First-principles data

[a Pourbaix diagram (r2SCAN, with tabulated energies of ions and oxides)] BiTiWO6 [No. 146], pH: 7: ΔG_pbx (pH 7, 1.23 V) = 0.28 eV per atom, fraction of atoms, not counting oxygen and hydrogen, that pass into solution or the gas phase at pH 7 and a potential of 1.23 V = 17 %, Pilling–Bedworth ratio for the O-containing solids formed at pH 7 and 1.23 V = 0.8